DFT results

formula; space group; system; expt.; method; remark; result
tetragonal As₂Cr₂Sr; I4/mmm; -; ordered moment 1.9 μB (for Cr, give or take 0.1, at 12 K, by neutron diffraction, on a polycrystal); GGA-PBEsol; -; "D(E) averaged from about 0.2 eV below to about 0.2 eV above E_F 0.694 states/eV per atom; highest spin magnetic moment among all atomic sites 2.276 Bohr magnetons"
rhombohedral CSiTaW; R3m; -; -; LDA; -; "D(E) averaged from about 0.2 eV below to about 0.2 eV above E_F 0.731 states/eV per atom; average v_F 4.117 10⁵ m/s"
tetragonal NbRu₂Ti; P4/mmm; +1% (001) biaxial strain; -; GGA-PBE; -; "D(E) averaged from about 0.2 eV below to about 0.2 eV above E_F 0.969 states/eV per atom; average v_F 3.244 10⁵ m/s; strain energy 2.164 meV per atom; mean in-plane stress σ_∥ (positive = tensile) 2.463 GPa"
rhombohedral CoFe; R3̄m; -; CoFe (Pm-3m): ordered moment 2.8 μB (for Fe, ordered alloy, approximate, neutron diffraction and magnetization); WC; -; "D(E) averaged from about 0.2 eV below to about 0.2 eV above E_F 1.456 states/eV per atom; average v_F 2.634 10⁵ m/s; spin polarization near the Fermi level -7.07 %; highest spin magnetic moment among all atomic sites 2.198 Bohr magnetons"
monoclinic MgSiTe₃; Cm; 1.5 GPa; -; optB86b-vdW; doubtful; D(E) averaged from about 0.2 eV below to about 0.2 eV above E_F 0.210 states/eV per atom
Pb4CGe3; Amm2; -; -; GGA-PBEsol; -; D(E) averaged from about 0.2 eV below to about 0.2 eV above E_F 0.267 states/eV per atom
orthorhombic ordered TiTaSi₁.₅Ge₀.₅; Pmm2; +2.4% (001) biaxial strain; -; GGA-PBE; -; D(E) averaged from about 0.2 eV below to about 0.2 eV above E_F 0.525 states/eV per atom
tetragonal AlCu; P4/mmm; -; -; r²SCAN; doubtful: it relaxed to a cell whose proportions differ from the given one's by over 8%; "D(E) averaged from about 0.2 eV below to about 0.2 eV above E_F 0.272 states/eV per atom; average v_F 9.395 10⁵ m/s"
monoclinic HfN₄NbTi₂; P2/m; -; -; GGA-PBE; -; D(E) averaged from about 0.2 eV below to about 0.2 eV above E_F 0.436 states/eV per atom
tetragonal BaBi₂Co₂O; P4/mmm; -2.25% biaxial (001) strain at constant perpendicular cell length; -; GGA-PBE; -; "D(E) averaged from about 0.2 eV below to about 0.2 eV above E_F 1.056 states/eV per atom; spin polarization near the Fermi level -31.78 %; highest spin magnetic moment among all atomic sites 1.250 Bohr magnetons; strain energy 12.56 meV per atom; mean in-plane stress σ_∥ (positive = tensile) -3.667 GPa"
tetragonal As₄GeMgSi₂; I4̄; -; -; LDA; -; D(E) averaged from about 0.2 eV below to about 0.2 eV above E_F 0.239 states/eV per atom
TaW6; Fmmm; +2% biaxial strain in the (010) plane; -; GGA-PBEsol; -; D(E) averaged from about 0.2 eV below to about 0.2 eV above E_F 0.398 states/eV per atom
AuCu3-type LaPd₃; -; -; -; LDA (VWN); doubtful; D(E) averaged from about 0.2 eV below to about 0.2 eV above E_F 0.238 states/eV per atom
rhombohedral Al₂C₃Zr₅; R3̄m; +1% (0001) biaxial strain; -; GGA-PBEsol; -; "D(E) averaged from about 0.2 eV below to about 0.2 eV above E_F 0.285 states/eV per atom; strain energy 3.385 meV per atom; mean in-plane stress σ_∥ (positive = tensile) 3.280 GPa"
HfTiN2; P4/mmm; +0.5% biaxial strain in the (100) plane; -; WC; -; "D(E) averaged from about 0.2 eV below to about 0.2 eV above E_F 0.398 states/eV per atom; average v_F 7.559 10⁵ m/s"
Nb2Ti3N5; I4/mmm; +1% uniaxial strain along [100]; -; rSCAN; -; D(E) averaged from about 0.2 eV below to about 0.2 eV above E_F 0.444 states/eV per atom
rhombohedral Cr₂Se₃ (dichromium triselenide); R3̄; at the lattice parameters of Cr₂S₃; -; LDA; -; "D(E) averaged from about 0.2 eV below to about 0.2 eV above E_F 0.734 states/eV per atom; spin polarization near the Fermi level 21.16 %; highest spin magnetic moment among all atomic sites 1.696 Bohr magnetons"
rocksalt zinc telluride; -; -; ZnTe (F-43m): shear modulus 23.5 GPa, Young's modulus 61 GPa (literature aggregate value); GGA-PBEsol; -; "D(E) averaged from about 0.2 eV below to about 0.2 eV above E_F 0.494 states/eV per atom; average v_F 6.615 10⁵ m/s; G_H 24.12 GPa; Hill Young's modulus E_H 64.33 GPa; single-crystal elastic constant C11 114.9 GPa; single-crystal elastic constant C12 39.17 GPa"
MoNbN2; P-6m2; -; -; r²SCAN; -; "D(E) averaged from about 0.2 eV below to about 0.2 eV above E_F 0.474 states/eV per atom; average v_F 3.812 10⁵ m/s"
W2V3C5; I-4m2; on the lattice of W2Si3C5; -; r²SCAN; -; D(E) averaged from about 0.2 eV below to about 0.2 eV above E_F 0.555 states/eV per atom
B1 silicon carbide; -; -; -; GGA-PBEsol; -; "D(E) averaged from about 0.2 eV below to about 0.2 eV above E_F 0.146 states/eV per atom; energy per atom referenced to the P63mc structure 661.4 meV per atom"
tetragonal CFeO₂Sr; P4/mmm; uniaxial [001] strain of -0.75%; -; r2SCAN+rVV10; -; "D(E) averaged from about 0.2 eV below to about 0.2 eV above E_F 0.225 states/eV per atom; spin polarization near the Fermi level 15.64 %; highest spin magnetic moment among all atomic sites 2.841 Bohr magnetons"
orthorhombic GePd₄Pt₂Si₂; Amm2; uniaxial [001] strain of -0.8%; -; r²SCAN; -; D(E) averaged from about 0.2 eV below to about 0.2 eV above E_F 0.210 states/eV per atom
orthorhombic Hf₄SnZr₃; Pmm2; uniaxial [010] strain of -0.5%; -; GGA-PBE; -; "D(E) averaged from about 0.2 eV below to about 0.2 eV above E_F 0.921 states/eV per atom; strain energy 0.244 meV per atom; uniaxial stress (tension positive) -0.759 GPa"
hexagonal HfN (hafnium mononitride); P6₃/mmc; -; -; LAK; -; D(E) averaged from about 0.2 eV below to about 0.2 eV above E_F 0.318 states/eV per atom
orthorhombic CN₂TiW₂; Amm2; -; -; LDA; doubtful; D(E) averaged from about 0.2 eV below to about 0.2 eV above E_F 0.070 states/eV per atom
monoclinic Ge₂NiPd; P2₁/m; uniaxial [010] strain of -2.25%; -; LAK; -; D(E) averaged from about 0.2 eV below to about 0.2 eV above E_F 0.327 states/eV per atom
fluorite-type cobalt disilicide; Fm3̄m; -; -; WC; -; "D(E) averaged from about 0.2 eV below to about 0.2 eV above E_F 0.341 states/eV per atom; average v_F 7.562 10⁵ m/s"
orthorhombic Ag₂Sr; Imma; +1% (001) biaxial strain; -; GGA-PBE; -; "D(E) averaged from about 0.2 eV below to about 0.2 eV above E_F 0.376 states/eV per atom; mean in-plane stress σ_∥ (positive = tensile) 0.537 GPa"
NaCl-type indium monoselenide; -; 1 GPa; -; WC+SOC; -; D(E) averaged from about 0.2 eV below to about 0.2 eV above E_F 0.507 states/eV per atom
NbMoO5; Amm2; -1.5% uniaxial strain along [001], other dimensions held; -; GGA-PBE; -; "D(E) averaged from about 0.2 eV below to about 0.2 eV above E_F 0.271 states/eV per atom; spin polarization near the Fermi level 10.68 %; highest spin magnetic moment among all atomic sites 0.550 Bohr magnetons"
orthorhombic CoMoTi; Ima2; -; -; r2SCAN+rVV10; -; D(E) averaged from about 0.2 eV below to about 0.2 eV above E_F 0.980 states/eV per atom